- Al2Ti (Cmcm): EAM (force field) (remark: doubtful: it relaxed to a cell whose proportions differ from the given one's by over 8%) volume 17.2 Å³/atom; vs experimental value: Al2Ti (Cmmm): volume 16.09 Å³/atom (diffraction)
- violarite (FeNi2S4) (Fd-3m), -1.5% biaxial strain in the (110) plane: GGA-PBEsol volume 13.9 Å³/atom; vs experimental value: unstrained FeNi2S4 (Fd-3m): volume 15.14 Å³/atom (diffraction)
- GaIn2As3 (P3m1), biaxially strained by +3% in the (0001) plane: PET-OMat-S+D3(BJ) (machine-learned potential) volume 27.9 Å³/atom
- Mo3WN2 (Imm2), biaxially strained by +1.6% in the (100) plane: r²SCAN+rVV10 volume 12.3 Å³/atom